DFT results

A sheet of thallium(I) iodide was studied in PBE0@PBE, where its conduction band minimum below the vacuum level equals 1.95 eV.
Within AM05, ordered Sc0.5Al0.5N (R-3m) (+3% uniaxial deformation along [11-20]) is found to have a calculated E_gap of 0.61 eV.
Within GGA-PBE, Mo1 Nb1 O4 (Pmn2_1) is found to have an enthalpy of formation of -2.21 eV/atom.
RbCuTiN2 (P-4m2) was studied in GGA-PBEsol, where its lattice parameter a equals 3.564 Å, its c-axis length equals 6.416 Å, its theoretical density equals 4.583 g/cm3 and its mean nearest-neighbour distance equals 2.186 Å.
C2 Ge3 S2 (P3) was studied in GGA-PBEsol, where its atomic volume equals 18.8 Å³/atom.
Hf2 N4 Ti1 Zr1 (C2/m) (shear strain of +1.5% between the [001] and [010] directions) was studied in GGA-PBEsol, where its DOS within ~0.2 eV of EF equals 0.356 states/eV per atom, its elastic strain energy equals 1.329 meV/atom and its shearing stress (τ) equals 2.590 GPa.
Within GGA-PBEsol, Mg1 Pb1 S1 Se1 (P4/mmm) is found to have an enthalpy of formation of -0.80 eV/atom.
β-molybdenum digermanide (I4/mmm) (shear strain of +1.2% between the [100] and [001] directions) was studied in r²SCAN, where its DOS within ~0.2 eV of EF equals 0.158 states/eV per atom, its ⟨vF⟩ equals 4.175 10⁵ m/s, its elastic strain energy equals 1.080 meV/atom and its shearing stress (τ) equals 1.926 GPa.
Within PET-OMAD-S (machine-learned potential), Nb1 Si3 V4 (I4/mcm) is found to have a bulk modulus B0 of 185 GPa.
Within mBJ, Hf1 O6 Sn1 Sr2 (P4/mmm) is found to have a calculated E_gap of 4.36 eV.
Ir1 Ni3 Si4 (Cc) (+1.6% axial strain along [001] at fixed cross-section) was studied in r²SCAN, where its DOS within ~0.4 eV of EF equals 0.271 states/eV per atom, its elastic strain energy equals 3.156 meV/atom and its uniaxial tensile stress (negative in compression) equals 5.050 GPa.
A sheet of tantalum disulfide (biaxial strain ε∥ = +0.8%) was studied in r²SCAN, where its vacuum work function equals 6.09 eV.
Within optB88-vdW, Co2 Ge6 Mn3 Pt1 (Cmmm) is found to have a net magnetic moment μ of 0.43 μB/atom.
Within PBE0, Hg1 S2 Se2 Si1 Zn1 (P-4) (biaxial ε∥ = +3%, (110) plane) is found to have a calculated minimum direct band gap of 2.829 eV.
Within DFT-LDA, Ge3 Si2 Sn1 (Imm2) (-2% uniaxial deformation along [010]) is found to have a lattice parameter a of 4.018 Å, a lattice parameter b of 11.79 Å, a c-axis length of 5.728 Å, a theoretical density of 4.808 g/cm3, a mean nearest-neighbour distance of 2.399 Å and a shortest Si–X distance (X in the first shell) of 2.361 Å.
Al1 Bi3 In2 (P3m1) was studied in MACE-MPA-0 (machine-learned potential), where its elastic stiffness c44 equals 10.19 GPa, its Hill-averaged Poisson ratio equals 0.350, its longitudinal sound velocity vl (polycrystalline) equals 2.715 km/s, its vt (polycrystal) equals 1.305 km/s and its elastic Debye temperature θD equals 130.8 K.
Within PET-OMAD-S (machine-learned potential), C5 Ta4 V1 (I4/mmm) is found to have a lowest zone-centre optic mode frequency (negative when imaginary) of 79.38 cm⁻¹.
Si4 Ti3 V1 (Pmmm) was studied in GGA-PBE, where its atomic volume equals 14.2 Å³/atom.
Re2S3Se (P3m1) was studied in PBE+D3(BJ), where its DOS within ~0.2 eV of EF equals 0.758 states/eV per atom.
When Fe1 Ge1 Sc1 (P-62m) is measured, the ordered moment is 0.53 μB (for Fe, at 4 K, by neutron diffraction, on a single crystal). Within AM05, Fe1 Ge1 Sc1 (P-62m) (+1.6% uniaxial deformation along [0001]) is found to have a DOS within ~0.2 eV of EF of 1.053 states/eV per atom, a spin polarization around the Fermi energy of -53.68 % and a maximum local spin moment of 1.975 μB.
Within GGA-PBE, Fe1 La1 S3 (Pm-3m) is found to have a lattice parameter a of 4.588 Å, a theoretical density of 5.001 g/cm3 and a mean nearest-neighbour distance of 2.484 Å.
Co2 P2 Ti1 Zr1 (P-4m2) was studied in DFT-LDA (remark: without LO-TO splitting), where its maximum zone-center phonon frequency (no LO-TO splitting) equals 402 cm⁻¹.
Within SCAN, Ba1 Se6 Sr1 Zr2 (P-6m2) (in the unit cell of BaSrZr2S6) is found to have a DOS within ~0.2 eV of EF of 0.182 states/eV per atom.
Ge3 Ti3 V2 (P6_3/mcm) (+1.6% uniaxial deformation along [0001]) was studied in r²SCAN, where its atomic volume equals 15.2 Å³/atom.
cubic potassium niobate (biaxial ε∥ = -1%, (001) plane) was studied in GGA-PBE, where its calculated E_gap equals 1.59 eV.
Within AM05, Ge1 O3 Zr1 (P4mm) is found to have an atomic volume of 13.9 Å³/atom.
Within PET-OMat-S (machine-learned potential), ordered InP0.5As0.5 (P-4m2) (remark: without LO-TO splitting) is found to have a maximum zone-center phonon frequency (no LO-TO splitting) of 281 cm⁻¹.
ordered Ge0.125Si0.875 (R3) (biaxial ε∥ = -4.5%, (0001) plane) was studied in Tersoff (force field), where its atomic volume equals 17.7 Å³/atom.
Cu2 Ga1 In1 O4 (P-3m1) was studied in r2SCAN+rVV10, where its atomic volume equals 12.1 Å³/atom.
Within PBE0, ordered Ga0.4Al0.6Sb (I-4m2) (pressurized to 6 GPa) is found to have a calculated minimum direct band gap of 2.015 eV.
Measurements on unstrained Mg2As2O7 (C2/m) find a volume of 11.77 Å³/atom (diffraction). thortveitite-type magnesium pyroarsenate (biaxial ε∥ = +1%, (001) plane) was studied in SevenNet-0 (machine-learned potential), where its atomic volume equals 12.4 Å³/atom.
AuIn3 (C2/m) was studied in PW91, where its DOS within ~0.2 eV of EF equals 0.446 states/eV per atom.